Formula, Symmetry, Case, Theory, Cell volume per atom [Å^3/atom], experiment
rhombohedral lanthanum orthoferrite, -, -, MACE-MPA-0 (machine-learned potential), 12.5, LaFeO3 (Pnma): volume = 12.11 Å³/atom (diffraction)
ScGe₂SbTe₅, P3m1, -, rVV10, 30.5, -
Ge₂ZrNbO₆, P4/mmm, -, r2SCAN, 13.3, -
MoSeTe, P6̄m2, biaxially strained by +2% in the (0001) plane, rev-vdW-DF2, 23.5, -
Hf₂GeSiO₈, I4̄m2, -, PBE, 11.5, -
rutile vanadium dioxide, P4₂/mnm, -, PBE, 9.9, volume = 9.77 Å³/atom (diffraction)
In₂Ga₂SeTe₃, Fmm2, under 3 GPa pressure, MACE-MPA-0 (machine-learned potential), 27.6, -
VPtTe₄, P2/m, under 2 GPa pressure, PET-OMat-S (machine-learned potential), 25.6, -
Zr2GeSiO8, Cmm2, -, SevenNet-l3i5 (machine-learned potential), 11.0, -
rutile magnesium fluoride, -, under uniaxial strain of -3% in the [100] direction, PBEsol, 10.8, unstrained MgF2 (P42/mnm): volume = 10.87 Å³/atom (diffraction)
TaNbV₂O₁₀, Pm, biaxially strained by +2.4% in the (100) plane, PET-OMAD-S (machine-learned potential), 13.2, -
MgZn3O4, Amm2, +0.75% uniaxial strain along [001], PBE, 12.9, -
nickel diarsenide, Fm3̄m, under uniaxial strain of +1% in the [110] direction, PBE, 17.1, unstrained NiAs2 (Pnnm): volume = 16.29 Å³/atom (diffraction)
beryllium telluride, F4̄3m, -, PBEsol, 22.1, -
TaNbCN, Pm, -3% uniaxial strain along [100], PBE, 13.6, -
yttrium niobate, P2₁/c, -, PET-OMat-S (machine-learned potential), 13.5, YNbO4 (C2/c): volume = 12.36 Å³/atom (diffraction)
zinc silicon nitride, R3m, -, PBEsol, 10.5, -
CrHfC₂, R3̄m, -, SevenNet-0 (machine-learned potential), 10.4, -
hcp elemental silver, -, biaxially strained by -1.2% in the (0001) plane, r2SCAN, 17.1, unstrained Ag (P63/mmc): volume = 17.81 Å³/atom (diffraction)
W2S3Se, P3m1, +3% uniaxial strain along [11-20], GFN1-xTB (tight binding), 17.8, -
Ti₄Co₇Ge₃Si₃, R3m, -, PBEsol, 12.3, -
Sc₂GaN₃, Immm, -, PBE, 11.0, -
Ta₆CN₂, P312, biaxially strained by +1.6% in the (101̄0) plane, PBE, 13.9, -
HfZr₂SnS₈, I4̄, under 4 GPa pressure, PET-MAD-S 1.6 (machine-learned potential), 20.2, -